First-principles data

Ti3FeIrGa3 (P-6) was studied in DFT-PBEsol, where its isotropic aggregate VP equals 5.541 km/s, its transverse wave speed cT in a polycrystalline solid equals 3.013 km/s and its θD^el equals 408.5 K.
Within DFT-r2SCAN, CuPd2Sn (Fm-3m) is found to have a cell volume per atom of 15 Å³ per atom.
Within DFT (LDA), Ga2IBr (C2/m) (remark: doubtful: the gap is so narrow that the bands may be inverted) is found to have a CBM effective mass of 0.09 mₑ.
Within r2SCAN+D3(BJ), PtTiTe3S (P3m1) (at the lattice parameters of PtPdTe3S) is found to have a lowest optical phonon frequency at Γ (imaginary shown as negative) of 37.80 cm⁻¹.
CClF3 (Cmc21) (at 6 GPa) was studied in r2SCAN+D3(BJ)-ATM, where its theoretical VBM–CBM gap equals 7.2 eV.
RbKAu2SeS (Amm2) was studied in DFT-r2SCAN, where its ⟨ε∞⟩ equals 4.349 and its static refractive index n(0) averaged over directions equals 2.085.
LaSO3Cl (P21/m) was studied in DFT-PBEsol, where its formation energy per atom equals -2.3 eV/atom.
PtCo2Al (I-4m2) was studied in MACE-MPA-0 (machine-learned potential), where its incompressibility equals 198 GPa.
Within evGW0@r2SCAN, C2Cl4S2 (P21/c) is found to have a theoretical direct band gap of 5.649 eV.
Ga6As5N (P31m) was studied in DFT-PBEsol, where its VRH shear modulus G equals 46.13 GPa, its polycrystalline Young's modulus (Hill) equals 116.1 GPa, its maximum phonon frequency at Γ (simulation cell) equals 533.5 cm⁻¹, its enthalpy of mixing ΔH_mix from the P63mc end members GaN and GaAs equals 78.05 meV atom⁻¹, its Voigt-Reuss-Hill Poisson ratio ν_VRH equals 0.258 and its empirically estimated Vickers hardness equals 6.966 GPa.
Within DFT-r2SCAN, BaNbO3 (Cmmm) (at the lattice parameters of SrNbO3) is found to have an electronic DOS in a window of about ±0.4 eV centered on the Fermi energy of 0.235 states/eV per atom.
MgNi2Sb (Fm-3m) was studied in r2SCAN+SOC, where its cell volume per atom equals 14 Å³ per atom. In experiments on it, the volume is 13.84 Å³/atom (diffraction).
Within SevenNet-l3i5 (machine-learned potential), CsRbLi2Te2 (P4mm) is found to have a cell volume per atom of 34 Å³ per atom.
NaBaSrO6I (R3) was studied in DFT-r2SCAN, where its incompressibility equals 49 GPa.
Ta3NbPt (Cm) was studied in r2SCAN+SOC (remark: doubtful: it includes the strain energy of another functional's geometry), where its enthalpy of mixing ΔH_mix from the C2/m end members Nb4Pt and Ta4Pt equals 7.082 meV atom⁻¹.
Within DFT-r2SCAN, HfP2 (P6/mmm) is found to have a cell volume per atom of 16 Å³ per atom.
Within DFT-r2SCAN, HgZn3S3Se (R3m) is found to have a hole eff. mass (directional harmonic avg.) of 0.344 mₑ.
Nb2RuNi (P4/mmm) was studied in DFT-r2SCAN, where its cell volume per atom equals 15 Å³ per atom.
Within DFT-r2SCAN, CuAl2 (Cmmm) is found to have a total EPC strength λ of 0.431 and an electron mean free path at room temperature of 12.53 nm.
Within DFT-r2SCAN, CaAuP (P63/mmc) is found to have an elastic modulus C44 of 30.82 GPa, a Voigt-Reuss-Hill Poisson ratio ν_VRH of 0.284, an isotropic aggregate VP of 4.265 km/s, a transverse wave speed cT in a polycrystalline solid of 2.342 km/s and a θD^el of 282.5 K.
Within r2SCAN+D3(BJ), InGa2PSb2 (I-4m2) (remark: doubtful: it includes the strain energy of another functional's geometry) is found to have a formation energy per atom of -0.2 eV/atom.
Within DFT-r2SCAN, Hf2ZrS6 (Cm) (uniaxial ε_[100] = +2%, ε⊥ = 0) (remark: without LO-TO splitting) is found to have a highest-frequency Γ mode without LO–TO splitting of 398 cm⁻¹.
Within AM05+SOC, Co2In3 (P-3m1) is found to have an electronic DOS in a window of about ±0.2 eV centered on the Fermi energy of 0.998 states/eV per atom, a max. atomic spin moment ms of 0.417 Bohr magnetons and a largest single-atom μ_orb (magnitude) of 0.049 Bohr magnetons.
Within r2SCAN+SOC, AlB3P2Sb2 (Cmm2) is found to have a formation energy per atom of 0.1 eV/atom.